Simulation summary

- CaMg2S3 (P-3m1): r²SCAN volume 19.4 Å³/atom
- CaTa2Ru3 (P4/mmm): SevenNet-l3i5 (machine-learned potential) volume 17.4 Å³/atom
- ZrTaSi (P4/nmm): r²SCAN volume 18.2 Å³/atom
- VHf2TaC4 (R-3m): PET-OMAD-S (machine-learned potential) volume 11.0 Å³/atom
- TiCo (Cmcm): r²SCAN+rVV10 volume 12.9 Å³/atom
- alpha-lanthanum disulfide: HSE volume 23.0 Å³/atom; vs lab value: LaS2 (Pnma): volume 22.93 Å³/atom (diffraction)
- Ni3Sb2As2 (P21/c): PET-OMat-S (machine-learned potential) volume 17.4 Å³/atom
- Sr6SeTe5 (C2/m): GGA-PBEsol volume 35.0 Å³/atom